Calculated properties

- bixbyite diindium trioxide (space group Ia$\bar{3}$, cubic): HSE highest vibration at Γ, without the longitudinal shift, in HSE06 627 cm⁻¹, strength of the strongest infrared line in HSE06 1463 km/mol per formula unit, strength per volume of all the infrared lines in HSE06 49.55 km/mol per Å³, share of the strongest infrared line in the strength of all, in HSE06 45 %, frequency of the strongest infrared line in HSE06 357 cm⁻¹ [experiment: highest zone-centre phonon 628 cm⁻¹ (cubic bixbyite, powder, 300 K, Raman scattering)]
- La-Mg-Al compound LaMg$_{7}$Al$_{5}$ (space group Imm2, orthorhombic): r²SCAN bulk modulus 56 GPa
- VWO5 (space group Pnma): r2SCAN+U energy of formation -2.24 eV per atom
- strontium yttrium telluride SrY$_{3}$Te$_{4}$ (space group I4/mmm, tetragonal): r2SCAN+rVV10 net moment 0.00 μB per atom